[SevenNet-l3i5 (machine-learned potential)] orthorhombic Ba2 Bi1 Nb1 O6 (space group Pmm2) (remark: without LO-TO splitting): highest Γ-point phonon frequency = 728 cm^-1
[rev-vdW-DF2] monoclinic ordered Ti0.5Zr0.5Te2 (space group P2/m): cell length a = 6.576 Å, cell parameter along the b axis = 3.838 Å, c lattice constant = 6.689 Å, theoretical density = 6.388 g/cm3, avg. NN distance r_NN = 2.810 Å, angle between the a and c axes of the conventional cell = 90.17 °; vs measured: c = 6.55 Å (X-ray diffraction, on the paper's own axes)
[GGA-PBEsol] rhombohedral ordered AlP0.5As0.5 (space group R3m), (0001) biaxial strain, ε_∥ = +2.4%, ε_⊥ = 0: static dielectric constant = 11.4
[GGA-PBE] monoclinic N7 Nb4 Ta3 (space group C2/m): ΔH_f = -1.14 eV per atom
[GGA-PBE] HfSnS4, sheet: E_vac − E_CBM = 6.18 eV
[GGA-PBEsol] vanadium disulfide (VS2), 2D sheet, in-plane uniaxial ε = +3%, ⊥ shortest lattice translation: work function φ = 5.99 eV
[GGA-PBE] In2NAs (space group P-4m2), at 4 GPa: average volume per atom = 21.0 Å3/atom
[MACE-MPA-0 (machine-learned potential)] monoclinic ordered Sn0.25Ge0.5Si0.25O2 (space group Pm), uniaxial strain ε = -3% along [010]: average volume per atom = 9.9 Å3/atom
[GGA-PBE] cubic Al1 Cu1 Ru1 (space group F-43m), biaxial ε_∥ = -1.5%, (111) plane: strain-induced change in total energy = 1.975 meV atom⁻¹, ⟨σ_∥⟩ (tension positive) = -1.382 GPa
[GGA-PBEsol] hexagonal Sb8 Si3 Zr3 (space group P-6): ΔH_f = 0.02 eV per atom
[vdW-DF] cubic Au1 Mn1 (space group Pm-3m), uniaxial strain ε = +0.5% along [001]: density of states within about 0.4 eV of the Fermi energy = 0.623 states/eV per atom, maximum site-projected spin moment = 4.197 μ_B, strain-induced change in total energy = 0.059 meV atom⁻¹, longitudinal stress in uniaxial tension (+) or compression (−) = 0.179 GPa; vs measured: unstrained Au1 Mn1 (phase not stated): ordered moment = 4.6 μB (for Mn, neutron diffraction)
[r²SCAN] rock-salt calcium sulfide, biaxial ε_∥ = -1.5%, (001) plane: hole effective mass m_h* harmonically averaged over directions = 0.514 m_0
[r²SCAN] hexagonal Al1 Ge1 N1 Ti1 (space group P-6m2), pressurized to 3 GPa (remark: doubtful): density of states within about 0.2 eV of the Fermi energy = 0.283 states/eV per atom
[GGA-PBEsol] cobalt chloride (CoCl2), 2D sheet (remark: without LO-TO splitting): highest Γ-point phonon frequency = 272 cm^-1
[GW (G₀W₀@PBE)] wurtzite ZnO (space group P63mc): theoretical min. direct gap = 1.783 eV; vs measured: band gap = 3.2 eV (wurtzite)
[r²SCAN] trigonal Cu2 In1 O4 Sc1 (space group P-3m1), at the lattice parameters of Cu2InAlO4: minimum optical phonon frequency ω_min at the Γ point (imaginary modes negative) = 27.14 cm^-1